[DD-PBE0] BiGaTeO6 (P312), Al substituting for Ga, 1 in 6: calculated width of the largest electronic gap close to EF = 4.039 eV, calculated energy separation between the highest filled and lowest empty states = 4.039 eV [measured: undoped BiGaTeO6 (P312): band gap = 3.49 eV (298 K, UV-vis diffuse reflectance)]
[HSE] 1T-palladium diselenide, Vac_Pd (q = 0) defect, 27-atom supercell: density of states within about 0.4 eV of the Fermi energy = 0.338 states/eV per atom